DFT results

| Formula | Space group | Case | Method | Remark | Result | observed |
|---|---|---|---|---|---|---|
| RbCdSbBr5Cl | P1 | - | GGA-PBEsol | - | ⟨ε∞⟩ 3.643; orientationally averaged refractive index in the long-wavelength limit 1.909 | - |
| BAl3P2Sb2 | Cm | - | HSE | - | E_form -0.16 eV per atom | - |
| HgZnSTe | I2_12_12_1 | uniaxial strain ε = +0.75% along [001] | vdW-DF3-opt2 | - | strain-induced change in total energy 0.116 meV atom⁻¹; stress along the uniaxial loading direction (positive for tension) 0.227 GPa | - |
| MgBeGe2P4 | I-4 | -2% equibiaxial strain in (110) | r²SCAN | - | volume 19.2 Å^3/atom | - |
| WNbS2Se2 | P-6m2 | - | r²SCAN+D3(BJ) | without LO-TO splitting | top zone-centre optical mode 417 cm⁻¹ | - |
| YTaO4 | I-4m2 | - | LDA | - | elastic stiffness coefficient c13 131.5 GPa; elastic stiffness coefficient c33 211.2 GPa; elastic stiffness coefficient c44 4.86 GPa; Poisson's ratio νH in the Hill approximation 0.423 | - |
| KNbO3 | Amm2 | shear strain of +2.25% between the [001] and [100] directions | vdW-DF3-opt2 | - | strain-induced change in total energy 1.554 meV atom⁻¹; σ_shear 1.828 GPa | - |
| CuPbAsO4 | P-1 | +1.5% biaxial strain in (001), no Poisson relaxation | GGA-PBEsol | - | strain-induced change in total energy 2.113 meV atom⁻¹; half-trace of the in-plane stress tensor (compression negative) 1.423 GPa | - |
| Cs2AgInCl6 double perovskite | Fm-3m | - | PBEsol+D4 | - | volume 27.4 Å^3/atom | volume 28.68 Å³/atom (213 K, diffraction) |
| orthorhombic LaTaO4 | - | +3% biaxial strain in (100), no Poisson relaxation | r²SCAN | - | computed min. direct gap 4.247 eV | - |
| Pt8Co2ZnHg | I4/mmm | - | MACE-MPA-0 (machine-learned potential) | - | GH 66.77 GPa; Hill-averaged Young's modulus 181.4 GPa; elastic stiffness coefficient c11 278.7 GPa; elastic stiffness coefficient c12 187.8 GPa; elastic stiffness coefficient c13 177.2 GPa; elastic stiffness coefficient c33 284.4 GPa | - |
| NaAg4Cl5 | I4/mmm | uniaxial strain ε = -0.75% along [001] | HSE | - | computed electronic band gap 2.70 eV | - |